Calculated properties

Ba2SrHf3O9 (space group #38) (on the lattice of Ba2SrTi3O9) was studied in PBE, where its ⟨dNN⟩ equals 2.166 angstrom and its mean distance d_avg of the 6 nearest atoms from the Hf site equals 2.011 angstrom.
GeBiSbTe4 (space group #12) was studied in PBEsol (remark: doubtful: it includes the strain energy of another functional's geometry), where its formation energy from the elements equals 0.0 eV atom⁻¹.
Within CHGNet 0.3.0 (machine-learned potential), Co3NiAl4 (space group #146) (-1% uniaxial strain along [11-20]) is found to have an E_strained − E_unstrained of 0.458 meV atom⁻¹ and a uniaxial tensile stress (negative in compression) of -1.228 GPa.
Within PBEsol, Zr2NbV2Re (space group #12) (+3% biaxial strain in the (010) plane, other dimensions held) is found to have a density of states N(E) averaged over approximately EF ± 0.2 eV of 1.247 states/eV per atom, an E_strained − E_unstrained of 36.33 meV atom⁻¹ and a ⟨σ∥⟩ (tension positive) of 10.79 GPa.
Within PET-MAD-S 1.6 (machine-learned potential), HfZr4CN4 (space group #160) is found to have a volume per atom of 12 A^3/atom.
CdZnTe2 (space group #156) (at 1.5 GPa) was studied in PET-OMat-S+D3(BJ) (machine-learned potential) (remark: without LO-TO splitting), where its maximum zone-center phonon frequency (no LO-TO splitting) equals 187 cm⁻¹.
Within PBE, NbMoO4 (space group #65) (at 2 GPa) is found to have a density of states N(E) averaged over approximately EF ± 0.2 eV of 0.561 states/eV per atom.
SrCaAl2O6 (space group #123) was studied in CHGNet 0.3.0 (machine-learned potential), where its lowest zone-center optical phonon frequency (negative if imaginary) equals 107.3 cm⁻¹.
NaMgAs (space group P4/nmm) was studied in PET-MAD-S 1.6 (machine-learned potential), where its volume per atom equals 23 A^3/atom. Experiment gives NaMgAs (P4/nmm) a volume of 23.18 Å³/atom (diffraction).
Within PBEsol, Mn2Ni4MgGa (space group #166) is found to have a net magnetic moment μ of 1.0 μ_B/atom.
Within PBEsol, B2AlSb3 (space group #20) is found to have a theoretical lowest direct band-gap energy E_dir of 0.313 eV.
SnSiO4 (space group #65) (+1.5% biaxial strain in the (010) plane) was studied in PBEsol, where its longest Sn bond length in the first coordination shell equals 2.074 angstrom and its out-of-plane strain ε⊥ for the (010) orientation equals -0.329 %.